Simulation summary

Q: What does GGA-PBEsol give for a (001)-oriented Lu2ZrO5 surface [Cmcm] (film thickness 5.4 Å)?
A: The surface energy is 1.49 J/m2.

Task: estimate the r²SCAN result for the (11-20) surface of TiTaW [P3m1] (4.5 Å film).
Answer: work function 4.55 eV

Q: What does GGA-PBEsol give for SrS2O [Aea2]?
A: The energy of formation is -1.12 eV/atom.

Q: What does GGA-PBEsol give for BaPd2GaSb [P4/nmm]?
A: The volume is 22.1 Å³/atom.

Q: What does r²SCAN give for the neutral point defect V_Sn in Ni9Sn2Sb [I4/mmm] (supercell size: 48 atoms, reference: pure elements)?
A: The defect formation energy is 2.87 eV.

Q: What does LDA give for Ga substituting for Cu in Pt7Cu [Fm-3m] (1 in 4)?
A: The density of states within about 0.4 eV of the Fermi level is 1.103 states/eV per atom.

Task: estimate the LDA result for Na3PS4 [Pmn21].
Answer: median energy of the optical transitions 6.763 eV

In experiments on BaCoO3 (hexagonal, chains of face-sharing CoO6 octahedra, P63/mmc), the ordered moment is 0.53 μB (for Co, neutron powder diffraction).
Task: estimate the vdW-DF-C09 result for BaCoO3 (barium cobaltite) [Cmcm].
Answer: density of states within about 0.2 eV of the Fermi level 0.868 states/eV per atom, spin polarisation near the Fermi level -50.56 % and largest spin moment on one atom 1.191 μB

Task: estimate the GGA-PBEsol result for Au substituting for Pd in potarite (PdHg) [P4/mmm] (25% Au).
Answer: density of states within about 0.4 eV of the Fermi level 0.336 states/eV per atom

Q: What does GGA-PBEsol give for Lu substituting for Mn in MnB [Cmcm] (12.5% Lu)?
A: The density of states within about 0.4 eV of the Fermi level is 0.612 states/eV per atom, the spin polarisation near the Fermi level is 18.14 %, the net spin moment of the cell is 9.879 μB and the largest spin moment on one atom is 1.605 μB.

Task: estimate the rev-vdW-DF2 result for BSe (boron monoselenide) [R3m] (remark: doubtful: it includes the strain energy of another functional's geometry).
Answer: energy of formation -0.13 eV/atom

Q: What does GGA-PBEsol give for SrPd6In6 [C2/m]?
A: The density of states within about 0.4 eV of the Fermi level is 0.477 states/eV per atom.

Q: What does PET-OMat-S (machine-learned potential) give for CoAg2Al2 [I4mm]?
A: The volume is 15.0 Å³/atom.

Task: estimate the HSE result for Co substituting for Ru (site 2 of 3) in Y4Ru3Rh [P4/mmm] (1 in 12).
Answer: substitution energy 0.98 eV

Q: What does MN12-SX give for the neutral point defect V_Se in CrAsSe [Pca21] (24-atom supercell)?
A: The calculated widest gap near the Fermi level is 0.633 eV, the calculated gap between filled and empty levels is 0.633 eV, the net spin moment of the cell is 24 μB and the largest spin moment on one atom is 3.561 μB.

Task: estimate the GGA-PBEsol result for the neutral point defect Sc_Rh in ScRhZn4 [F-43m] (24-atom supercell) (remark: doubtful).
Answer: net spin moment of the cell 0.366 μB and largest spin moment on one atom 0.108 μB

Q: What does PET-OMat-S (machine-learned potential) give for the point defect Ni_Pt in PtAg3 [P-6m2] (site fraction 1/9)?
A: The substitution energy is 0.65 eV.

Q: What does LDA give for RhAsS [P213]?
A: The volume is 15.7 Å³/atom.

Task: estimate the HSE result for SrPbScBiO6 [R3].
Answer: energy of formation -2.08 eV/atom

Q: What does v2-sregTM give for the neutral point defect V_Y in YScN2 [R-3m] (28-atom supercell) (remark: doubtful: the moment doesn't fit the electron count, so bands are partly filled on this k-mesh)?
A: The net spin moment of the cell is 1.797 μB and the largest spin moment on one atom is 0.185 μB.

Q: What does HSE give for the neutral point defect V_Nb (site 1 of 3) in ordered Ta0.5Nb1.5O5 [P1] (28-atom supercell)?
A: The mean outward shift of the defect site's first shell of neighbours is -0.253 Å and the largest shift of a host atom is 1.344 Å.

Q: What does GGA-PBEsol give for L12 CrPd3 [Pm-3m]?
A: The lattice constant a is 3.845 Å.

Q: What does PET-MAD-S 1.6 (machine-learned potential) give for the (11-20) face of ScSe (scandium monoselenide) [P-6m2] (film thickness 16.3 Å)?
A: The surface energy is 1.08 J/m2.

Q: What does r²SCAN give for RbKCu2H4 [F-43m] (remark: doubtful: the cell and its end members may not have kept one structure)?
A: The energy of mixing from KCuH2 and RbCuH2 in the I-42d structure is 3.236 meV/atom.